DFT results

GaInSeTe in R3m, atomically thin sheet, 3 monolayers
functional: PBEsol+D3(BJ)
remark: doubtful
IP: 4.78 eV

LaCoSi in P4/nmm, (100) surface, 10.1 Å film
functional: vdW-DF-C09
net magnetic moment μ: 0.00 μB per atom

C₈NbSi₄Ta₃ in P3m1, neutral vacancy on the Ta sublattice (site 1 of 3), supercell of 48 atoms
functional: PBEsol
N(E) within ~0.4 eV of E_F: 0.259 states/eV per atom

rhombohedral AlBiO₃ in R3c, (112̄0) surface, 5.4 Å thick film
functional: PBE+D3(BJ)
IP: 5.09 eV

Sc3Ga2N5 in C2/m, (100) surface, 18.0 Å film
functional: PW91
conduction band minimum below the vacuum level: 3.18 eV

W3S4Se2 in Cm
functional: r²SCAN+D3(BJ)
calculated minimum vertical band gap: 1.567 eV

AlB2-type B₂Ta, neutral N at an interstitial site, +0.75% biaxial strain in the (0001) plane, 24-atom supercell
functional: PBE
maximum atomic displacement in the host lattice: 0.298 Å

rutile-type O₂Si
functional: BKS (force field)
cell volume per atom: 7.6 Å³/atom
experiment: volume = 7.75 Å³/atom (diffraction)

AlInSeTe in Pm
functional: PBE+D3(BJ)
maximum phonon frequency at Γ (simulation cell): 347.4 cm-1
harmonic mean of the directional hole effective masses: 0.205 m_e

Ti5CN4 in Immm, (010) surface, 4.3 Å film
functional: PBE
avg. NN distance r_NN: 2.061 Å
film thickness measured between the outermost atomic centers: 2.327 Å
separation of the closest pair of atoms: 2.039 Å

B₂Sc, (112̄0)-oriented slab, approx. thickness 8 Å, Y instead of the outermost Sc
functional: PBEsol
remark: doubtful
N(E) within ~0.2 eV of E_F: 0.392 states/eV per atom

S₂Ta in R3̄m, atomically thin sheet, thickness 1 layer
functional: MS2
N(E) within ~0.2 eV of E_F: 0.473 states/eV per atom

BrCsF₆ in R3̄, (112̄0) surface, 8.0 Å thick film
functional: PBE
calculated band gap: 3.95 eV

Ca₂N in R3̄m, (112̄0) surface, 8.9 Å thick film
functional: LDA
N(E) within ~0.2 eV of E_F: 0.356 states/eV per atom

Te, (0001)-oriented slab, approx. thickness 12 Å, Se instead of the outermost Te
functional: r²SCAN+D3(BJ)
remark: doubtful
N(E) within ~0.2 eV of E_F: 0.070 states/eV per atom

NTa in P6₃/mmc, (101̄0) surface, 7.5 Å thick film
functional: SevenNet-0 (machine-learned potential)
surface formation energy: 1.44 J/m^2

AlSb, (110)-oriented slab, approx. thickness 9 Å, P instead of the outermost Sb
functional: r2SCAN
avg. NN distance r_NN: 2.446 Å
geometric thickness (center to center of the outermost atoms): 6.167 Å
d_NN between a substituted site and the rest of the film: 2.344 Å

chalcopyrite AgInTe₂, (1 1 0) surface, 6.7 Å thick film
functional: LDA
surface formation energy: 0.36 J/m^2

Al₂Pd in Fm3̄m, (1 1 1) surface, 17.2 Å thick film
functional: AM05
electron work function: 3.90 eV

M-O₄TaY, (0 1 0) surface, 11.1 Å thick film
functional: MACE-MPA-0+D3(BJ) (machine-learned potential)
surface formation energy: 1.50 J/m^2

D019 SnTi₃ in P6₃/mmc, (0001) surface, 4.7 Å thick film
functional: PBEsol
avg. NN distance r_NN: 2.724 Å
film thickness measured between the outermost atomic centers: 2.966 Å
separation of the closest pair of atoms: 2.646 Å

Bi2O2Te in I4/mmm, neutral Bi vacancy, 25-atom cell, from the pure elements
functional: PBE
defect formation energy: 2.77 eV

S₂Sc₂Se in I4̄m2, (1 0 0) surface, 9.4 Å thick film
functional: LDA
electron work function: 5.46 eV

B2 PdAl in Pm-3m
functional: PBE
lattice parameter a: 3.078 Å
crystallographic density D_x: 7.599 g/cm³
avg. NN distance r_NN: 2.665 Å
separation of the closest pair of atoms: 2.665 Å
experiment: a = 3.036 Å (CsCl type, high-temperature phase), density = 7.812 g/cm³ (cubic, phase stable above 1128 K, X-ray)

LaMg₂O₆Ta in R3̄
functional: PBEsol
min. optical phonon freq. at Γ (imag. as negative): 75.29 cm-1
average electronic part of the relative permittivity: 4.336
n_avg (long-wavelength limit, mean over directions): 2.082
birefringence (n_e − n_o): 0.060

SSb₄Se₅ in Pmn2₁
functional: SevenNet-0+D3(BJ) (machine-learned potential)
bulk elastic modulus: 29 GPa

AuCoSi₂ in Pmn2₁, (1 0 0) surface, 7.0 Å thick film
functional: PBE
avg. NN distance r_NN: 2.293 Å
film thickness measured between the outermost atomic centers: 5.830 Å
separation of the closest pair of atoms: 2.185 Å

perovskite F₃KZn
functional: r²SCAN+D3(BJ)
static dielectric constant: 8.1
experiment: static permittivity = 8.6 (single crystal, infrared reflectivity at room temperature)

HfSe₆SnZr, neutral vacancy on the Hf sublattice in a sheet, relative to the pure elements, supercell of 36 atoms
functional: r2SCAN
remark: doubtful: it includes the strain energy of another functional's geometry
defect formation energy: 8.00 eV

InGa3SeS3 in P3m1, P substituting for Se, 1 in 4
functional: PBE0+D3(BJ)
remark: doubtful
calculated widest band gap in the vicinity of the Fermi level: 1.469 eV
cell spin magnetic moment: 0.500 μ_B
maximum spin magnetic moment on a single atom: 0.137 μ_B

B20 GeMn, (0 0 1) surface, 9.5 Å thick film
functional: r2SCAN
remark: doubtful: it includes the strain energy of another functional's geometry
surface formation energy: 1.06 J/m^2

Ta₄Zn₅ in I4/mmm
functional: PW91
N(E) within ~0.4 eV of E_F: 0.501 states/eV per atom